Computed values

cesium protactinium oxide (Cs3PaO4) (Amm2, #38) / DFT-r2SCAN / density: 5.95 g cm⁻³ / cohesive energy per atom: 5.00 eV atom⁻¹
C4HNBr3 (P-1) / r2SCAN+D4 / calculated minimum direct band gap: 2.25 eV
potassium gadolinium fluoride (K3GdF6) (P2_1/m, #11) / r2SCAN+rVV10 / heat of formation: -3.55 eV atom⁻¹
Li2AuF5 (C2/c) / DFT-r2SCAN / heat of formation: -2.15 eV atom⁻¹
Cr4Se3S (P2, #3) / DFT-r2SCAN / density: 5.29 g cm⁻³ / E_compound − E_competing phases: 46 meV/atom / cohesive energy per atom: 3.78 eV atom⁻¹
Sr2CaAg2 (P4/mbm) / DFT-r2SCAN / density: 4.36 g cm⁻³ / cohesive energy per atom: 2.53 eV atom⁻¹ / N(EF): 0.745 per eV per atom
Li-Ba-Pt-Ga compound Li2Ba2Pt12Ga3 (C2/m, #12), spin-unpolarized / DFT-r2SCAN / heat of formation: -0.64 eV atom⁻¹
wurtzite lithium chloride / r2SCAN+rVV10 / average volume per atom: 20.1 A^3/atom; vs measured: LiCl (Fm-3m): volume 17.00 Å³/atom (diffraction)
titanium manganese osmium silicide (Ti3Mn4Os2Si3) (Imm2, #44) / DFT-PBE / largest atom-resolved magnetic moment: 1.33 μB / magnetic polarization J: 0.29 T / Fermi-level spin polarization magnitude: 84 % / energy gain of the FM state over the most stable alternative spin configuration: 13 meV per magnetic atom
aluminum thiophosphate (I-4, #82) / DFT-HSE06 / calculated minimum direct band gap: 3.74 eV
Gd-Rh-Pb compound GdRhPb2 (Cmcm, #63) / DFT-r2SCAN / calculated bandgap energy: 0.00 eV
cesium tantalum telluride (Cs3TaTe4) (I-43m, #217) / DFT-r2SCAN / heat of formation: -1.01 eV atom⁻¹